First-principles data

We ran r²SCAN, harmonic on powellite (MoCaO4) and found that its r2SCAN-calculated lowest optical vibrational frequency at Γ (minus sign for imaginary modes) is 113 cm^-1, its r2SCAN maximum zone-center phonon frequency without the nonanalytic correction is 895 cm^-1, its r2SCAN minimum phonon frequency ω_min over cell-doubling modes (< 0 if imaginary) is 72 cm^-1, its largest imaginary phonon frequency (r2SCAN, given as negative, 0 if none) is 0 cm^-1, its ω_max (r2SCAN) is 916 cm^-1 and its first moment of the normalized r2SCAN phonon density of states is 377 cm^-1. Measurements on it find a highest zone-centre phonon of 880 cm⁻¹ (scheelite, powder, Raman).